DFT results

When wurtzite zinc(II) oxide (uniaxial strain ε = -0.5% along [1-100]) is calculated with DFT (r2SCAN), the calculated E_gap is 1.2 eV. Experimentally, unstrained ZnO (wurtzite, P63mc) has a band gap of 3.2 eV. We ran GW (G0W0@r²SCAN) on ordered Ga0.25Al0.75N (space group P-4m2) ((100) biaxial strain, ε_∥ = +2%, ε_⊥ = 0) and found that its calculated E_gap is 4.6 eV. When Ga0.25Al0.75N (alloy, wurtzite, P63mc) is measured, the band gap is 5.25 eV (film, 300 K, deep-UV photoluminescence). When rubidium silver telluride (RbAg3Te2) (space group P-3m1) is calculated with r²SCAN+D4, the calculated E_gap is 1.8 eV. When cadmium(II) oxide (space group F-43m) is calculated with DFT (r2SCAN) (remark: doubtful: the gap is so narrow that the bands may be crossed or inverted), the calculated E_gap is 0.1 eV. When CdO (Fm-3m) is measured, the optical gap is 2.3 eV (undoped). We ran hybrid DFT (HSE06) on intermetallic Pd2CuSn4 (space group R-3m) and found that its calculated E_gap is 0.0 eV. When KIn3As2Te2 (space group P-4m2) is calculated with hybrid DFT (HSE06), the calculated E_gap is 0.9 eV. When intermetallic Y3RhZn2 (space group P4/mmm) is calculated with hybrid DFT (HSE06), the calculated E_gap is 0.0 eV. When Mg2STe (space group R3m) (+3% shear strain between [1-100] and [0001]) is calculated with hybrid DFT (HSE06), the calculated E_gap is 2.3 eV. We ran DFT-LDA on NbNiGe (space group P4/nmm) and found that its calculated E_gap is 0.0 eV. We ran hybrid DFT (HSE06) on CuAlSO (space group P2/m) and found that its calculated E_gap is 1.6 eV. When calcium ruthenium antimonide (CaRu2Sb2) (space group I4/mmm) (in the LaRu2Sb2 lattice) is calculated with DFT (r2SCAN), the calculated E_gap is 0.0 eV. When Ba2Ag2S2Se (space group C2/m) ((001) biaxial strain, ε_∥ = +3%, ε_⊥ = 0) is calculated with DSH, the calculated E_gap is 2.6 eV. We ran DFT-LDA on Ga3AlAsSb3 (space group Pmm2) (-1.2% biaxial strain in the (100) plane) and found that its calculated E_gap is 0.3 eV. We ran evGW0@PBEsol on calcium thallium iodide (CaTl2I4) (space group C2/m) (uniaxial strain ε = -2.4% along [010]) and found that its calculated E_gap is 3.7 eV. When Zr2N2S (space group P-3m1) is calculated with hybrid DFT (HSE06), the calculated E_gap is 1.5 eV. Experiment gives Zr2N2S (P63/mmc) an optical gap of 2.9 eV (film, nanostructure, 99 nm, ellipsometry). When ordered Ti0.5Zr0.5O2 (space group Pmc21) is calculated with DD-r²SCANH, the calculated E_gap is 5.5 eV. As measured, Ti0.5Zr0.5O2 (alloy, Pbcn) has a band gap of 3.65 eV (diffuse reflectance at room temperature).